{"formula": "Pt7Ag", "sg": "Fm-3m, No. 225", "xc": "DFT (r2SCAN)", "volume [Å³/atom]": 15.4}
{"formula": "C20H18B2N2O12", "sg": "P-1, No. 2", "xc": "r2SCAN+rVV10", "volume [Å³/atom]": 9.1}
{"formula": "Cu2Ag2AuZn2", "sg": "C2/m, No. 12", "xc": "DFT (r2SCAN)", "volume [Å³/atom]": 14.7}
{"formula": "Pb2IF3", "sg": "Cmcm", "xc": "DFT (r2SCAN)", "volume [Å³/atom]": 24.6}
{"formula": "Ru2Zn6Ge", "sg": "C2/m, No. 12", "xc": "DFT (r2SCAN)", "volume [Å³/atom]": 13.8}
{"formula": "C13H13NOS", "sg": "P2_1, No. 4", "xc": "r2SCAN+rVV10", "volume [Å³/atom]": 9.8}
{"formula": "Ra2AcBiO6", "sg": "R-3, No. 148", "xc": "DFT (r2SCAN)", "volume [Å³/atom]": 18.3}
{"formula": "Ag2Te2Se", "sg": "P-1, No. 2", "xc": "r2SCAN+rVV10", "volume [Å³/atom]": 25.9}
{"formula": "LiZr4S8", "sg": "F-43m", "xc": "DFT (r2SCAN)", "volume [Å³/atom]": 22.6}
{"formula": "AgIr2F11", "sg": "I4/mcm, No. 140", "xc": "DFT (r2SCAN)", "volume [Å³/atom]": 15.1}
{"formula": "Fe2AuAl3", "sg": "P4/mmm, No. 123", "xc": "DFT (r2SCAN)", "volume [Å³/atom]": 13.3}
{"formula": "cubic Laves phase ZrIr2", "xc": "DFT (r2SCAN)", "volume [Å³/atom]": 16.8, "measured": "volume 16.61 Å³/atom (diffraction)"}
{"formula": "Cs3NaTi2Cl9", "sg": "C2/m, No. 12", "xc": "r2SCAN+U+rVV10", "volume [Å³/atom]": 27.1}
{"formula": "SrCa2SnO", "sg": "P4/mmm, No. 123", "xc": "DFT (r2SCAN)", "volume [Å³/atom]": 24.1}
{"formula": "KCrF6", "sg": "R-3, No. 148", "xc": "r2SCAN+U", "volume [Å³/atom]": 13.8}
{"formula": "KPdIrO6", "sg": "P312, No. 149", "xc": "DFT (r2SCAN)", "volume [Å³/atom]": 15.3}